We ran HSE on MgAl2GeN4 (space group I-42m) and found that its theoretical band gap is 4.73 eV.
We ran r²SCAN on the (01-15) surface of delafossite AgInO2 (space group R-3m) and found that its surface energy is 1.01 J/m2.
We ran r2SCAN+rVV10 on GaNa2H5 (space group C2/c, No. 15) and found that its net moment is 0.00 μB/atom.
When the (10-13) surface of Zr3Tc2Zn (space group P-3m1) is calculated with r²SCAN, the work function is 3.99 eV.
We ran r2SCAN+rVV10 on MnGe2Se4 (space group Pnma) and found that its shear modulus is 15 GPa and its Young's modulus is 40 GPa.
We ran r²SCAN on TaMg2N3 (space group C2/c, No. 15) and found that its volume is 12.2 Å³/atom.
When ErLiS2 (space group R-3m, No. 166) is calculated with r2SCAN+rVV10, the density is 5.05 g/cm³ and the energy above competing phases is -69 meV/atom.
We ran r²SCAN on the NiCo (01-12) surface (space group R-3m, No. 166) and found that its work function is 4.97 eV.
We ran r²SCAN on AlLiCs2F6 (space group P-3m1, No. 164) and found that its energy of formation is -3.46 eV/atom.
When Ti6In2O (space group C2/m) is calculated with r2SCAN+DMFT at 600 K with a fixed double counting, paramagnetic, the paramagnet's gap by DMFT is 0.0 eV, the mass enhancement by DMFT is 1.31, the electronic heat capacity coefficient γ by DMFT, per formula unit is 25.3 mJ/(mol K²), the instantaneous local moment by DMFT is 1.626 μB and the lasting local moment by DMFT is 0.24 μB.
We ran r²SCAN on NaSm2Rh2 (space group Immm) and found that its volume is 22.3 Å³/atom.
We ran r²SCAN on GaFeSi (space group Fddd, No. 70) and found that its largest atomic moment is 1.50 μB, its magnetisation is 0.41 T, its size of the spin polarisation at Fermi level is 34 % and its lead of parallel spins over the best other order is 9 meV per magnetic atom.
We ran r²SCAN on MgGa2GeN4 (space group Pmn21) and found that its bulk modulus is 180 GPa.
We ran HSE on AlMgBO4 (space group Pnma, No. 62) and found that its theoretical least direct gap is 8.44 eV.
When Sr2Ru3O8 (space group C2/m) (double counting: fixed, bands: pbesol, kelvin: 600) is calculated with PBEsol+DMFT at 600 K with a fixed double counting, paramagnetic, the paramagnet's largest lasting local moment along one axis by DMFT is 1.27 μB and the largest instantaneous local moment along one axis by DMFT is 1.85 μB.
We ran r2SCAN+rVV10 on Ga2Ag2TeS3 (space group C2, No. 5) and found that its energy of formation is -0.52 eV/atom.
We ran evGW0 from r2SCAN on Al5Sc3O12 (space group Ia-3d, No. 230) and found that its least direct gap by evGW0 is 7.58 eV.
We ran HSE on CdAsP (space group I212121, No. 24) and found that its energy of formation is -0.13 eV/atom.
We ran r2SCAN+U on V3O10As (space group P-4, No. 81) and found that its shear modulus is 34 GPa and its Young's modulus is 79 GPa.
When the AuBa (102) surface (space group Pnma, No. 62) is calculated with r²SCAN, the work function is 2.41 eV.
When the (122) surface of FeCo4Ni7 (space group P-1) is calculated with r²SCAN, the work function is 4.98 eV.
We ran r²SCAN on D024 Pd3Ti (space group P63/mmc, No. 194) and found that its energy of formation is -0.66 eV/atom. Experiment gives it a formation enthalpy of -260 kJ/mol (powder, direct synthesis calorimetry).
We ran PBEsol+DMFT at 600 K with a fixed double counting on Ni3InSn2 (space group P6/mmm) and found that its magnetic ions' share of the states at the poorer edge of the gap by DMFT, taken as 0 if there is no gap or a wide band sets it is 0.00 %.
We ran r2SCAN+U on Li4Ni3CoP4O16 (space group Pm, No. 6) and found that its bulk modulus is 109 GPa.